Calculated properties

Task: estimate the TM result for Pt_Al in chalcopyrite AlCuS2 (1 out of 8) (remark: doubtful: the moment doesn't fit the electron count, so bands are partly filled on this k-mesh).
Answer: theoretical widest DOS gap near the Fermi level EF 1.186 eV and theoretical energy separation between the highest filled and lowest empty states 0.000 eV
Measurements on undoped AlCuS2 (I-42d) find a band gap of 3.46 eV.

Q: What does HSE06 give for Rb2AgAuH6 (I4/mmm)?
A: The theoretical widest DOS gap near the Fermi level EF is 3.119 eV and the theoretical energy separation between the highest filled and lowest empty states is 3.119 eV.

Task: estimate the r2SCAN+rVV10 result for a vanadium dopant on a Si site in orthorhombic BaSiO3 (1 out of 8) (remark: doubtful).
Answer: theoretical widest DOS gap near the Fermi level EF 2.273 eV

Task: estimate the M06-SX result for In_Al (9-fold site) in Al3Ru (P4_2/mnm) (1 out of 24).
Answer: theoretical widest DOS gap near the Fermi level EF 0.556 eV and theoretical energy separation between the highest filled and lowest empty states 0.556 eV

Task: estimate the HSE06 result for Fe substituting for Sn in SnPtS2Se2 (C2) (1 in 4).
Answer: theoretical widest DOS gap near the Fermi level EF 0.778 eV, theoretical energy separation between the highest filled and lowest empty states 0.778 eV, total magnetization of the cell 4 μB and largest on-site spin moment 3.554 μB

Task: estimate the optB88-vdW result for K2Sb2SeTe3 (P1).
Answer: theoretical widest DOS gap near the Fermi level EF 0.844 eV and theoretical energy separation between the highest filled and lowest empty states 0.844 eV

Q: What does AM05+U give for a vanadium dopant on a Hf site in zircon-type HfSiO4 (25% V substitution)?
A: The theoretical widest DOS gap near the Fermi level EF is 1.859 eV and the theoretical energy separation between the highest filled and lowest empty states is 1.859 eV.
Measurements on undoped HfSiO4 (amorphous) find a band gap of 6.0 eV.

Q: What does HSE06 give for Pb_Ta in double perovskite TaAlSr2O6 (1 out of 4) (remark: doubtful: the k-mesh, or the interpolation on it, may be too coarse)?
A: The theoretical widest DOS gap near the Fermi level EF is 4.575 eV.

Q: What does HSE06 give for Cd6ZnS4Se3 (R3m)?
A: The theoretical widest DOS gap near the Fermi level EF is 1.639 eV and the theoretical energy separation between the highest filled and lowest empty states is 1.639 eV.

Q: What does HSEsol give for beta-PtO2 (Pnnm)?
A: The theoretical widest DOS gap near the Fermi level EF is 1.934 eV and the theoretical energy separation between the highest filled and lowest empty states is 1.934 eV.
Experimentally, PtO2 (P-3m1) has a band gap of 1.3 eV (film, optical).

Q: What does rVV10 give for I_Se in Ge2S3Se (Cm) (25% I substitution)?
A: The theoretical widest DOS gap near the Fermi level EF is 0.720 eV and the theoretical energy separation between the highest filled and lowest empty states is 0.000 eV.

Task: estimate the HSE06 result for P_S (site 2 of 4) in Cd8S4SeTe3 (Pm) (1 out of 8).
Answer: theoretical widest DOS gap near the Fermi level EF 0.993 eV and theoretical energy separation between the highest filled and lowest empty states 0.000 eV

Task: estimate the r2SCAN result for S_Te^× (site 1 of 2) in Cd4STe3 (P-4m2) (32 atoms per supercell).
Answer: theoretical widest DOS gap near the Fermi level EF 0.966 eV and theoretical energy separation between the highest filled and lowest empty states 0.966 eV

Q: What does GW (G₀W₀@r2SCAN) give for Pb_Si (4-fold site) in benitoite-type BaSi4O9 (1 out of 8)?
A: The theoretical widest DOS gap near the Fermi level EF is 4.772 eV and the theoretical energy separation between the highest filled and lowest empty states is 4.772 eV.

Task: estimate the DD-r2SCANH result for F_P in chalcopyrite SnCdP2 (1 out of 16).
Answer: theoretical widest DOS gap near the Fermi level EF 1.202 eV and theoretical energy separation between the highest filled and lowest empty states 1.202 eV
In experiments on undoped SnCdP2 (chalcopyrite, I-42d), the band gap is 1.17 eV (direct, lowest interband transition A).

Task: estimate the HSE06 result for Cu_Mg (5-fold site) in Mg3BN3 (P4/mmm) (1 out of 24).
Answer: theoretical widest DOS gap near the Fermi level EF 1.135 eV, theoretical energy separation between the highest filled and lowest empty states 0.000 eV and largest on-site spin moment 0.239 μB

Q: What does r2SCANh give for V_Ta^× (6-fold site) in TaKO3 (C2/c) (40 atoms per supercell)?
A: The theoretical widest DOS gap near the Fermi level EF is 4.119 eV, the theoretical energy separation between the highest filled and lowest empty states is 0.408 eV, the total magnetization of the cell is 1 μB and the largest on-site spin moment is 0.201 μB.
Experiment gives undoped TaKO3 (perovskite, Pm-3m) a band gap of 3.5 eV.

Q: What does HSE06 give for C_Si in stannite HgCu2SiTe4 (1 out of 4)?
A: The theoretical widest DOS gap near the Fermi level EF is 0.513 eV and the theoretical energy separation between the highest filled and lowest empty states is 0.513 eV.

Q: What does r2SCAN give for Na_i^× in β-NaN3 (32 atoms per supercell)?
A: The theoretical widest DOS gap near the Fermi level EF is 2.904 eV and the theoretical energy separation between the highest filled and lowest empty states is 0.000 eV.

Task: estimate the HSE06 result for Sc_Zr in ZrCs2O3 (Cmcm) (1 out of 6).
Answer: theoretical widest DOS gap near the Fermi level EF 3.637 eV, theoretical energy separation between the highest filled and lowest empty states 1.599 eV, total magnetization of the cell 1 μB and largest on-site spin moment 0.842 μB

Q: What does r2SCAN give for HgSn3Pb2S6 (P1)?
A: The theoretical widest DOS gap near the Fermi level EF is 0.416 eV and the theoretical energy separation between the highest filled and lowest empty states is 0.416 eV.

Q: What does HSE06 give for Mn_Ag (site 1 of 2) in Ag2TeS3 (Cc) (1 out of 12)?
A: The theoretical widest DOS gap near the Fermi level EF is 0.558 eV, the theoretical energy separation between the highest filled and lowest empty states is 0.476 eV, the total magnetization of the cell is 4 μB and the largest on-site spin moment is 4.353 μB.

Q: What does B3LYP give for Cd_Zn in ZnSrOTe (P2_1) (1 out of 8)?
A: The theoretical widest DOS gap near the Fermi level EF is 3.005 eV and the theoretical energy separation between the highest filled and lowest empty states is 3.005 eV.

Task: estimate the r2SCAN+D3(BJ)-ATM result for HfSnGe2O8 (Cmmm).
Answer: theoretical widest DOS gap near the Fermi level EF 2.612 eV and theoretical energy separation between the highest filled and lowest empty states 2.612 eV

Task: estimate the B1WC result for a neutral O vacancy (site 2 of 4) in HfVSi2O7 (C2) (33-atom cell).
Answer: theoretical widest DOS gap near the Fermi level EF 2.750 eV, theoretical energy separation between the highest filled and lowest empty states 2.750 eV, total magnetization of the cell 9 μB and largest on-site spin moment 2.651 μB

Task: estimate the WC result for H_i^× in SnZn2Si2O8 (C2/m) (26 atoms per supercell).
Answer: theoretical widest DOS gap near the Fermi level EF 1.452 eV and theoretical energy separation between the highest filled and lowest empty states 0.000 eV

Q: What does evGW0@r2SCAN give for Sb_Si in ZnCu2SiS4 (Pmn2_1) (1 out of 4)?
A: The theoretical widest DOS gap near the Fermi level EF is 1.045 eV and the theoretical energy separation between the highest filled and lowest empty states is 0.663 eV.
Measurements on undoped ZnCu2SiS4 (orthorhombic wurtz-stannite, Pmn21) find an optical gap of 3.25 eV (optical band edge).

Task: estimate the HSE06 result for Se_Li in ferroelectric NbLiO3 (R3c) (1 out of 8).
Answer: theoretical widest DOS gap near the Fermi level EF 2.509 eV and theoretical energy separation between the highest filled and lowest empty states 0.000 eV
When undoped NbLiO3 (R3c) is measured, the band gap is 3.9 eV.

Q: What does HSE06 give for Nd_La in NbLaBa2O6 (C2/m) (1 out of 4) (remark: doubtful)?
A: The theoretical widest DOS gap near the Fermi level EF is 4.377 eV.

Q: What does rVV10 give for CoC14N2H18O5 (Pm) (remark: doubtful: the run may have ended in a false, metastable or unconverged electronic or spin state)?
A: The theoretical widest DOS gap near the Fermi level EF is 0.824 eV and the theoretical energy separation between the highest filled and lowest empty states is 0.525 eV.

Task: estimate the r2SCANh result for Mg_Ti^× in inverse spinel TiMg2O4 (Imma) (28 atoms per supercell).
Answer: theoretical widest DOS gap near the Fermi level EF 2.945 eV, theoretical energy separation between the highest filled and lowest empty states 0.000 eV, total magnetization of the cell 2 μB and largest on-site spin moment 0.338 μB

Q: What does HSE06 give for V_Te^× in TeO3 (P6_322) (48 atoms per supercell)?
A: The theoretical widest DOS gap near the Fermi level EF is 1.952 eV, the theoretical energy separation between the highest filled and lowest empty states is 1.952 eV, the total magnetization of the cell is 6 μB and the largest on-site spin moment is 0.835 μB.
In experiments on undoped TeO3 (R-3c), the optical gap is 3.1 eV (at an unstated temperature, by diffuse reflectance).